Simulation summary

Formula  Symmetry  System  Functional  Remark  Result  expt.
GaRhLa (11$\bar{2}$0) surface  P6$_{3}$/mmc, no. 194  8.7 Å film  r2SCAN meta-GGA  -  calculated band gap 0.00 eV  -
Y3Pt2AuZn3  P-62m  (10-10) surface, 12.6 Å film  r2SCAN meta-GGA  -  work function 3.36 eV  -
BaGeAs$_{2}$  I$\bar{4}$2d, no. 122  -  PET-MAD-S 1.6 (machine-learned potential)  -  shear modulus (Hill average) 19.76 GPa; Young's modulus (Hill average) 51.56 GPa; elastic constant C11 95.60 GPa; elastic constant C12 43.32 GPa; elastic constant C13 28.12 GPa; elastic constant C33 44.13 GPa  -
SnTi$_{2}$ (001) surface  Pnma, no. 62  12.8 Å film  r2SCAN meta-GGA  -  mean distance to the nearest neighbour 2.812 Å; distance between the film's outermost nuclei 11.58 Å; shortest distance between two atoms 2.733 Å  -
Cu$_{2}$MgSiSe$_{3}$Te (010) surface  Cm, no. 8  4.1 Å film  optPBE-vdW  -  ionization energy 5.61 eV  -
IrAsTe (001) surface  P2$_{1}$/c, no. 14  9.3 Å film  TM  -  ionization energy 4.72 eV  -
In$_{3}$Pd$_{2}$  P$\bar{3}$m1, no. 164  substitutional Pb impurity at the In site (6-fold site), 1 in 18  r2SCAN meta-GGA  -  substitution energy 0.91 eV  -
OsGe  P2$_{1}$3, no. 198  -  TM  -  hole mass (harmonic mean over directions) 1.410 m_e; median energy of the optical transitions 2.269 eV  -
Sc$_{4}$GaC$_{2}$Bi  P$\bar{6}$m2, no. 187  neutral Bi monovacancy, 32-atom cell  r2SCAN meta-GGA  -  density of states within about 0.4 eV of the Fermi level 0.368 states/eV per atom  -
Hf2SSe3  -  Te substituting for Se (site 1 of 3) in a sheet, 1 in 18  HISS  -  electron affinity 4.84 eV  -
Co$_{2}$B  I4/mcm, no. 140  -  r2SCAN meta-GGA  -  density of states within about 0.4 eV of the Fermi level 0.688 states/eV per atom; spin polarisation near the Fermi level -61.52 %; largest spin moment on one atom 1.386 μB  ordered moment 0.764 μB (for Co, saturation magnetization)
AlGa$_{7}$N$_{6}$As$_{2}$  P3m1, no. 156  -  HISS  -  density of states within about 0.4 eV of the Fermi level 0.055 states/eV per atom  -
RuMoHf$_{2}$ (110) surface  P4/mmm, no. 123  11.4 Å film  r²SCAN+SOC  -  work function 4.29 eV  -
H$_{4}$MnPO$_{5}$F  P$\bar{1}$, no. 2  neutral O monovacancy (site 2 of 5), 24-atom cell  PBEsol+DMFT  -  largest lasting moment of a d shell in the paramagnet 4.863 μB; largest instantaneous moment of a d shell 4.877 μB  -
ZnRh$_{2}$Ge (110) surface  Fm$\bar{3}$m, no. 225  4.2 Å film  HSE12s  doubtful: it includes the strain energy of another functional's geometry  surface energy 1.50 J/m²  -
Ag$_{2}$TeI$_{4}$ (100) surface  I4/m, no. 87  4.0 Å film  N12-SX  -  calculated band gap 0.00 eV  -
GaCu$_{4}$Pd$_{7}$  P$\bar{3}$m1, no. 164  -  HSE06 hybrid DFT  -  density of states within about 0.4 eV of the Fermi level 0.286 states/eV per atom  -
Ta$_{2}$ZnO$_{6}$  Imm2, no. 44  -  r²SCAN+rVV10  -  volume 12.0 Å³ per atom  Ta2ZnO6 (Pbcn): volume 11.32 Å³/atom (diffraction)
FeMnYGe$_{2}$  -  (100)-oriented film, about 8 Å thick, with Re for the outermost Mn  PBEsol+DMFT  -  calculated band gap 0.00 eV  -
OsThSi$_{3}$  I4mm, no. 107  neutral Si monovacancy (5-fold site), 25-atom cell  r²SCAN-L  -  density of states within about 0.4 eV of the Fermi level 0.349 states/eV per atom  -
InRh$_{2}$Si  P4/mmm, no. 123  substitutional Cd impurity at the In site, 1 in 8  r2SCAN meta-GGA  -  substitution energy -0.17 eV  -
AgAuLa$_{2}$Mg$_{4}$  Amm2, no. 38  -  DFT (PBEsol)  -  formation energy -0.37 eV per atom  -
Hf$_{4}$MgN$_{5}$  I4/m, no. 87  -  PET-OMat-S (machine-learned potential)  -  bulk modulus 238 GPa  -
In$_{3}$Sr$_{2}$  Fdd2, no. 43  -  DFT (PBEsol)  -  elastic Debye temperature 205.2 K  -